Calculated properties

With B1WC, we obtain for trigonal Na3IF2 [P-3m1, #164] an average volume per atom of 18.6 Å3/atom.
Calculations on orthorhombic Sc2NiIr [Cmmm, #65] with DFT-r2SCAN yield a density of states N(E) averaged over approximately E_F ± 0.4 eV of 0.496 states/eV per atom and a maximum zone-centre vibrational frequency of the computational cell of 288.4 cm-1.
Calculations on tetragonal RbLiCl2 [P4/nmm, #129] with DFT (LDA) yield a direction-averaged optical dielectric constant of 2.620, a direction-averaged n(0) of 1.619 and a linear birefringence (e-ray index minus o-ray index) of -0.020.
With DFT-HSE06, we obtain for cubic Mg7ZnSn4 [P-43m, #215] (fixed Mg7ZnGe4 cell) (remark: without LO-TO splitting) a maximum zone-center phonon frequency (no LO-TO splitting) of 345 cm-1.
Calculations on Pt2IBr3 [P1] with DFT-PBEsol (remark: doubtful) yield a m_h* (harmonic average over directions) of 2.411 m_e.
With DFT-PBEsol, we obtain for zinc aluminate spinel ((001) in-plane biaxial strain of -1.5%) an average volume per atom of 9.3 Å3/atom. As measured, unstrained ZnAl2O4 (Fd-3m) has a volume of 9.44 Å³/atom (diffraction).
Calculations on orthorhombic HfCuGaAl [Pmmm, #47] with DFT-r2SCAN yield a bulk modulus B_0 of 128 GPa.
With mTASK, we obtain for rhombohedral LiScTe2 [R-3m, #166] a CBM effective mass of 0.54 m_e.
Calculations on monoclinic BiSbSeTe2 [P2/m, #10] (uniaxial [010] strain of +1.5%) with rVV10 yield an average volume per atom of 33.3 Å3/atom.
Calculations on VPd2Ni [P4/mmm] with DFT-PBEsol yield an average volume per atom of 13.1 Å3/atom.
Calculations on D022 TiAl3 [I4/mmm] with DFT-r2SCAN yield a bulk resistivity × MFP, basal plane of 13.94 10⁻¹⁶ Ω m² and a product of resistivity and electron mean free path along the c direction of 15.06 10⁻¹⁶ Ω m².
Calculations on orthorhombic CdZn3S4 [Pmm2, #25] with DFT-HSE06 yield a calculated E_g of 2.91 eV. As measured, Cd0.25Zn0.75S (alloy, P63mc) has a band gap of 3.2 eV (film, optical absorption).
Calculations on tetragonal Pt2Co4AlGa5 [I4/mmm, #139] with r²SCAN+rVV10 yield a heat of formation of -0.35 eV/atom.
With DFT-PBEsol, we obtain for rhombohedral Hf3Si4C7 [R3m, #160] (fixed Ti3Si4C7 cell) a calculated E_g of 0.68 eV.
Calculations on L12 TiIr3 (pressure: 20 GPa) with OFR2 yield a calculated E_g of 0.00 eV.
With DFT-PBEsol, we obtain for NiCuTe [F-43m] an average volume per atom of 16.1 Å3/atom.
With DFT-PBEsol, we obtain for monoclinic Mg2CdSc6In3 [C2/m, #12] ((100) in-plane biaxial strain of -1.2%) an average volume per atom of 21.4 Å3/atom.
With r²SCAN+D3(BJ), we obtain for Ga2In2Te5Se [Cm] a calculated direct band gap of 0.740 eV.
Calculations on Sc3IrGa2AlGe2 [Amm2] with PET-OMAD-S (machine-learned potential) yield a Hill shear modulus of 61.71 GPa, a modulus of elasticity (Hill average) of 154.7 GPa, a VRH Poisson's ratio of 0.253, a speed of sound (longitudinal, polycrystalline) of 5.198 km s⁻¹, a speed of sound (shear waves, polycrystal) of 2.988 km s⁻¹ and a Debye characteristic temperature from elastic data of 383.9 K.
Calculations on tetragonal HfBi2 [P4/nmm, #129] with DFT-r2SCAN yield a calculated density of 12.21 g/cm^3, an average nearest-neighbor distance of 3.076 Å, a unit cell dimension a of 4.301 Å, a lattice constant c of 8.772 Å and a d_avg (Bi site to first-shell neighbours) of 3.137 Å.
With DFT (LDA), we obtain for tetragonal TiNiSb [P4/nmm, #129] a lowest optical phonon frequency at Γ (imaginary shown as negative) of 54.12 cm-1.
With MACE-MPA-0 (machine-learned potential), we obtain for NiAs-type IrSn (remark: without LO-TO splitting) a maximum zone-center phonon frequency (no LO-TO splitting) of 159 cm-1.
With WC, we obtain for YWN3 [R3c] (at 2.5 GPa) a calculated direct band gap of 1.675 eV.
With MACE-MPA-0 (machine-learned potential), we obtain for orthorhombic LuTaN2O [Fmm2, #42] a bulk modulus B_0 of 135 GPa.
With DFT-PBEsol, we obtain for trigonal YInW2O8 [P-3m1, #164] a heat of formation of -2.33 eV/atom.
With optPBE-vdW, we obtain for SrPbCu2O2Se2 [P3m1] a density of states N(E) averaged over approximately E_F ± 0.2 eV of 0.856 states/eV per atom.
Calculations on orthorhombic ZrTiSi2O8 [C222, #21] with HSE06+BSE yield a binding energy of the lowest zero-momentum exciton of 0.725 eV and a BSE refractive index at 589 nm of 2.089.
With PET-OMat-S (machine-learned potential), we obtain for FeCo3Ni2 [P2/m] a Hill shear modulus of 83.54 GPa, a modulus of elasticity (Hill average) of 216.3 GPa, a VRH Poisson's ratio of 0.294, a speed of sound (longitudinal, polycrystalline) of 5.701 km s⁻¹, a speed of sound (shear waves, polycrystal) of 3.077 km s⁻¹ and a Debye characteristic temperature from elastic data of 460.1 K.
With MACE-MPA-0 (machine-learned potential), we obtain for MnFeB2 [Imm2] a bulk modulus B_0 of 178 GPa.
Calculations on Hf2ZrPt [P4/mmm] with DFT (LDA) yield an average volume per atom of 19.0 Å3/atom.
Calculations on orthorhombic In4GaAs5 [Imm2, #44] (-3% axial strain along [100] at fixed cross-section) with PET-OMAD-S (machine-learned potential) yield a lowest optical phonon frequency at Γ (imaginary shown as negative) of 41.03 cm-1.
Calculations on orthorhombic Ga2SSe2 [Imm2, #44] with DFT (LDA) yield an average volume per atom of 22.5 Å3/atom.